According to DFT (r2SCAN), Cd1 Na1 Te2 Tl1 (C2/m, no. 12) has a cell volume per atom of 34.1 Å³ per atom. At the r²SCAN+SOC level, C2 Ge1 Pb3 (Cm, no. 8) shows a cell volume per atom of 22.4 Å³ per atom. At the PET-MAD-S 1.6 (machine-learned potential) level, LaAgCuGa3 (P-6m2) shows a cell volume per atom of 18.5 Å³ per atom. According to DFT (r2SCAN), Ti3Os (Immm) has a cell volume per atom of 15.8 Å³ per atom. At the HISS+SOC level, HfZrRh6 (P4/mmm) shows a cell volume per atom of 14.8 Å³ per atom. According to DFT (LDA), Ca4Ni (Pm-3m) has a cell volume per atom of 31.4 Å³ per atom. At the TM level, cerium oxytelluride (Ce$_{2}$O$_{2}$Te) (P$\bar{3}$m1, no. 164) shows a cell volume per atom of 20.8 Å³ per atom. In the lab, Ce2O2Te (I4/mmm) shows a volume of 21.38 Å³/atom (diffraction). According to hybrid DFT (HSE06), Hf1 In1 Zr1 (I4mm, no. 107) has a cell volume per atom of 22.5 Å³ per atom. According to DFT (LDA), Cd1 Hg2 S3 (I$\bar{4}$m2, no. 119) has a cell volume per atom of 24.4 Å³ per atom. According to r²SCAN+SOC, La2Al2TeSe3 (Pm) has a cell volume per atom of 26.0 Å³ per atom. According to BLYP, Ir1 Rb1 Se2 (R$\bar{3}$m, no. 166) has a cell volume per atom of 26.3 Å³ per atom. At the HISS level, Ag1 Pd1 Sr2 (P4/mmm, no. 123) shows a cell volume per atom of 28.8 Å³ per atom. At the optB88-vdW level, Nb1 S1 Se3 W1 (P3m1, no. 156) (at 4 GPa) shows a cell volume per atom of 19.7 Å³ per atom. According to PET-OMAD-S (machine-learned potential), Ga1 Ge1 Sb1 (R$\bar{3}$m, no. 166) has a cell volume per atom of 26.8 Å³ per atom. At the MACE-MPA-0 (machine-learned potential) level, Gd3 O1 Ti1 (P$\bar{4}$m2, no. 115) shows a cell volume per atom of 22.6 Å³ per atom. According to DFT-PBEsol, dititanium nitride (Ti$_{2}$N) (P$\bar{3}$m1, no. 164) has a cell volume per atom of 12.1 Å³ per atom. Measurements on Ti2N (I41/amd) find a volume of 12.58 Å³/atom (diffraction). According to HSE06+D3(BJ), YFClI (R3m) has a cell volume per atom of 23.6 Å³ per atom. According to DFT-PBEsol, manganese hexafluorotitanate (MnTiF$_{6}$) (P$\bar{1}$, no. 2) has a cell volume per atom of 14.5 Å³ per atom. According to DFT (LDA), Pb1 Sn1 Te2 (R3m, no. 160) (-1.2% uniaxial strain along [1-100]) has a cell volume per atom of 32.3 Å³ per atom. At the r²SCAN+D3(BJ) level, Te (P3121) (at 2 GPa) shows a cell volume per atom of 31.8 Å³ per atom. In the lab, Te (P3121) at ambient pressure shows a volume of 33.94 Å³/atom (diffraction). According to PET-OMat-S (machine-learned potential), Pd1 Si2 (Fm$\bar{3}$m, no. 225) has a cell volume per atom of 16.3 Å³ per atom. According to MACE-MPA-0+D3(BJ) (machine-learned potential), Mg7 O8 Sr1 (P3m1, no. 156) has a cell volume per atom of 12.9 Å³ per atom. At the CHGNet 0.3.0 (machine-learned potential) level, Au1 Pd3 W2 (Pmm2, no. 25) (+0.8% uniaxial strain along [001]) shows a cell volume per atom of 15.8 Å³ per atom. According to PET-OMat-S+D3(BJ) (machine-learned potential), Ga2 Li2 S3 Se1 (C2, no. 5) has a cell volume per atom of 20.2 Å³ per atom. According to DFT (r2SCAN), V3PtN (Pm-3m) has a cell volume per atom of 12.0 Å³ per atom. According to DFT (r2SCAN), As1 Ge5 Ti3 (C2, no. 5) has a cell volume per atom of 15.8 Å³ per atom. According to DFT (r2SCAN), calcium metagermanate perovskite (Pnma, no. 62) has a cell volume per atom of 10.4 Å³ per atom. Measurements on CaGeO3 (Pnma) find a volume of 10.32 Å³/atom (diffraction). According to DFT (LDA), Bi1 Ga1 O2 S1 (P4mm, no. 99) has a cell volume per atom of 15.6 Å³ per atom. According to DFT (r2SCAN), O3 Sb1 Sc1 (R3m, no. 160) has a cell volume per atom of 14.8 Å³ per atom. According to PET-MAD-S 1.6 (machine-learned potential), tetragonal silver thiogallate has a cell volume per atom of 21.5 Å³ per atom. Measurements on it find a volume of 21.30 Å³/atom (diffraction). According to WC, Hg4 S1 Te3 (P$\bar{4}$3m, no. 215) has a cell volume per atom of 31.4 Å³ per atom. At the DFT (LDA) level, Bi1 Sb1 Se2 Te1 (Cm, no. 8) shows a cell volume per atom of 28.6 Å³ per atom.